{"compound": "Cd2Zn2LaNaP4", "space_group": "#6", "method": "GGA-PBEsol", "volume [Å³ per atom]": 20.8}
{"compound": "Na2BiSbO6", "space_group": "R3", "method": "GGA-PBE", "volume [Å³ per atom]": 14.4}
{"compound": "fcc gold", "method": "r²SCAN", "volume [Å³ per atom]": 17.5, "lab value": "volume = 16.88 Å³/atom (293 K, diffraction)"}
{"compound": "zinc-blende cadmium telluride", "method": "PET-MAD-S 1.6 (machine-learned potential)", "volume [Å³ per atom]": 35.2, "lab value": "volume = 34.01 Å³/atom (diffraction)"}
{"compound": "Ag-Ni-Sn compound Ag2NiSn", "space_group": "#129", "method": "GGA-PBEsol", "volume [Å³ per atom]": 16.1}
{"compound": "Y3GaSc6N10 (yttrium gallium scandium nitride)", "space_group": "#6", "method": "GGA-PBEsol", "volume [Å³ per atom]": 12.1}
{"compound": "PbMgSeTe", "space_group": "#160", "method": "PET-MAD-S 1.6 (machine-learned potential)", "volume [Å³ per atom]": 27.8}
{"compound": "Sr2PdZnSi6 (strontium palladium zinc silicide)", "space_group": "#8", "method": "GGA-PBE", "volume [Å³ per atom]": 19.2}
{"compound": "Mg4ZnO5", "space_group": "R-3m", "method": "MACE-MPA-0 (machine-learned potential)", "volume [Å³ per atom]": 9.8}
{"compound": "Co-Pd-Ni compound CoPdNi2", "space_group": "#12", "method": "GGA-PBE", "volume [Å³ per atom]": 12.2}
{"compound": "GeSb2SeTe3", "space_group": "#160", "method": "LDA", "volume [Å³ per atom]": 28.7}
{"compound": "Hf3Nb5C5N3", "space_group": "Amm2", "method": "r²SCAN", "volume [Å³ per atom]": 11.4}
{"compound": "Mg-Co compound MgCo2", "space_group": "#194", "method": "GGA-PBEsol", "volume [Å³ per atom]": 12.6}
{"compound": "TiO2", "space_group": "P3121", "method": "LDA+U", "volume [Å³ per atom]": 16.1, "lab value": "TiO2 (P42/mnm): volume = 10.39 Å³/atom (300 K, diffraction)"}
{"compound": "BaNiS2 (barium nickel sulfide)", "space_group": "#129", "method": "GGA-PBEsol", "volume [Å³ per atom]": 20.6, "lab value": "volume = 21.82 Å³/atom (diffraction)"}
{"compound": "In4SbAs3", "space_group": "#121", "method": "PET-MAD-S 1.6 (machine-learned potential)", "volume [Å³ per atom]": 23.9}
{"compound": "Mg3ZnCl8 (magnesium zinc chloride)", "space_group": "#1", "method": "SevenNet-l3i5 (machine-learned potential)", "volume [Å³ per atom]": 32.3}
{"compound": "GeSi2O6", "space_group": "#5", "method": "GGA-PBE", "volume [Å³ per atom]": 13.6}
{"compound": "SnGe3TeSe3", "space_group": "Pm", "method": "rVV10", "volume [Å³ per atom]": 27.2}
{"compound": "SnSiO4", "space_group": "#109", "method": "GGA-PBEsol", "volume [Å³ per atom]": 10.0}
{"compound": "YScTa2O8 (yttrium scandium tantalum oxide)", "space_group": "#3", "method": "MACE-MPA-0+D3(BJ) (machine-learned potential)", "volume [Å³ per atom]": 12.3}
{"compound": "In2NP", "space_group": "#156", "method": "GGA-PBEsol", "volume [Å³ per atom]": 20.1}
{"compound": "3R-molybdenum disulfide", "space_group": "#160", "method": "CHGNet 0.3.0+D3(BJ) (machine-learned potential)", "volume [Å³ per atom]": 17.4, "lab value": "volume = 17.73 Å³/atom (diffraction)"}
{"compound": "TiHfZrPb3O9", "space_group": "#6", "method": "GGA-PBEsol", "volume [Å³ per atom]": 13.6}